Computed values

N2V3 (No. 12) | r²SCAN | maximum local magnetic moment 0.67 μ_B | saturation magnetisation μ_0M_s 0.00 T | magnitude of the spin polarisation of the Fermi-level density of states 0.00 % | energetic preference for ferromagnetism over the lowest-lying alternative ordering -7 meV per magnetic atom
Co8TaTi3 (No. 160) | r²SCAN | maximum local magnetic moment 1.52 μ_B | saturation magnetisation μ_0M_s 0.68 T | magnitude of the spin polarisation of the Fermi-level density of states 3 %
BaCl12Mn4 (No. 204) | r2SCAN+U+rVV10 | maximum local magnetic moment 4.22 μ_B | saturation magnetisation μ_0M_s 0.51 T | magnitude of the spin polarisation of the Fermi-level density of states 100 % | energetic preference for ferromagnetism over the lowest-lying alternative ordering 47 meV per magnetic atom
B2 CoGa (Pm-3m) | r²SCAN | maximum local magnetic moment 0.72 μ_B | saturation magnetisation μ_0M_s 0.00 T | magnitude of the spin polarisation of the Fermi-level density of states 0.00 % | energetic preference for ferromagnetism over the lowest-lying alternative ordering -39 meV per magnetic atom
Fe2GeO4 (No. 227) | r2SCAN+U | maximum local magnetic moment 3.48 μ_B | saturation magnetisation μ_0M_s 0.00 T | energetic preference for ferromagnetism over the lowest-lying alternative ordering -3 meV per magnetic atom [experiment: ordered moment = 3 μB (for Fe, give or take 0.1, in a non-coplanar order with six propagation vectors, by neutron diffraction, on a single crystal)]
B4CrY (No. 55) | revTPSS | maximum local magnetic moment 1.02 μ_B | saturation magnetisation μ_0M_s 0.00 T | magnitude of the spin polarisation of the Fermi-level density of states 0.00 % | energetic preference for ferromagnetism over the lowest-lying alternative ordering -72 meV per magnetic atom
Cu2MgSiO5 (C2/m) | r2SCAN+U | maximum local magnetic moment 0.70 μ_B | saturation magnetisation μ_0M_s 0.00 T | energetic preference for ferromagnetism over the lowest-lying alternative ordering -8 meV per magnetic atom
MnFe2Co (I4/mmm) | r²SCAN | maximum local magnetic moment 3.55 μ_B | saturation magnetisation μ_0M_s 0.69 T | magnitude of the spin polarisation of the Fermi-level density of states 34 % | energetic preference for ferromagnetism over the lowest-lying alternative ordering -36 meV per magnetic atom
BNi3O5 (No. 55) | r2SCAN+U | maximum local magnetic moment 1.72 μ_B | saturation magnetisation μ_0M_s 0.43 T | magnitude of the spin polarisation of the Fermi-level density of states 100 % | energetic preference for ferromagnetism over the lowest-lying alternative ordering -9 meV per magnetic atom
Co5Al8 (I-43m) | r²SCAN | maximum local magnetic moment 1.22 μ_B | saturation magnetisation μ_0M_s 0.00 T | magnitude of the spin polarisation of the Fermi-level density of states 0.00 % | energetic preference for ferromagnetism over the lowest-lying alternative ordering -30 meV per magnetic atom
CrO7P2Tl (No. 14) | r2SCAN+U | maximum local magnetic moment 2.41 μ_B | saturation magnetisation μ_0M_s 0.00 T | energetic preference for ferromagnetism over the lowest-lying alternative ordering -1 meV per magnetic atom
AlB6Cr4 MAB phase | r²SCAN | maximum local magnetic moment 1.83 μ_B | saturation magnetisation μ_0M_s 0.34 T | magnitude of the spin polarisation of the Fermi-level density of states 45 % | energetic preference for ferromagnetism over the lowest-lying alternative ordering 8 meV per magnetic atom
MoSc2 (No. 129) | r²SCAN (remark: the magnetic order is undecided) | maximum local magnetic moment 0.40 μ_B | saturation magnetisation μ_0M_s 0.11 T | magnitude of the spin polarisation of the Fermi-level density of states 23 % | energetic preference for ferromagnetism over the lowest-lying alternative ordering 2 meV per magnetic atom
Fe3Ni13 (No. 187) | r²SCAN | maximum local magnetic moment 3.15 μ_B | saturation magnetisation μ_0M_s 1.24 T | magnitude of the spin polarisation of the Fermi-level density of states 64 % | energetic preference for ferromagnetism over the lowest-lying alternative ordering 35 meV per magnetic atom
Ba3O9Ru2 (No. 167) | r²SCAN | maximum local magnetic moment 0.94 μ_B | saturation magnetisation μ_0M_s 0.23 T | energetic preference for ferromagnetism over the lowest-lying alternative ordering 9 meV per magnetic atom
Br5Cs3Fe (No. 140) | r²SCAN (remark: the magnetic order is undecided) | maximum local magnetic moment 3.43 μ_B | saturation magnetisation μ_0M_s 0.13 T | energetic preference for ferromagnetism over the lowest-lying alternative ordering 0.0 meV per magnetic atom
MnCo3Si4 (R3) | r²SCAN | maximum local magnetic moment 0.61 μ_B | saturation magnetisation μ_0M_s 0.27 T | magnitude of the spin polarisation of the Fermi-level density of states 41 % | energetic preference for ferromagnetism over the lowest-lying alternative ordering 26 meV per magnetic atom
Co4MnSi2V (No. 166) | r²SCAN | maximum local magnetic moment 3.27 μ_B | saturation magnetisation μ_0M_s 1.05 T | magnitude of the spin polarisation of the Fermi-level density of states 100 % | energetic preference for ferromagnetism over the lowest-lying alternative ordering 54 meV per magnetic atom
Na2EuGeS4 (I-42m) | r²SCAN (remark: the magnetic order is undecided) | maximum local magnetic moment 6.89 μ_B | saturation magnetisation μ_0M_s 0.43 T | energetic preference for ferromagnetism over the lowest-lying alternative ordering 0.0 meV per magnetic atom
Y2IrO6 (P21/c) | r²SCAN | maximum local magnetic moment 1.13 μ_B | saturation magnetisation μ_0M_s 0.00 T | energetic preference for ferromagnetism over the lowest-lying alternative ordering -30 meV per magnetic atom
HoFe6Ga6 (Immm) | r²SCAN (remark: 4f moments left out) | maximum local magnetic moment 2.45 μ_B | saturation magnetisation μ_0M_s 0.83 T | magnitude of the spin polarisation of the Fermi-level density of states 49 % | energetic preference for ferromagnetism over the lowest-lying alternative ordering 7 meV per magnetic atom
CuMg3O4 (No. 139) | r²SCAN (remark: the magnetic order is undecided) | maximum local magnetic moment 0.65 μ_B | saturation magnetisation μ_0M_s 0.16 T | energetic preference for ferromagnetism over the lowest-lying alternative ordering 1 meV per magnetic atom
F6LiNiRh (No. 102) | r2SCAN+U | maximum local magnetic moment 1.75 μ_B | saturation magnetisation μ_0M_s 0.00 T | energetic preference for ferromagnetism over the lowest-lying alternative ordering -2 meV per magnetic atom
Ba8O7 (Fm-3m) | optB86b-vdW (remark: the magnetic order is undecided) | maximum local magnetic moment 0.04 μ_B | saturation magnetisation μ_0M_s 0.04 T | magnitude of the spin polarisation of the Fermi-level density of states 3 %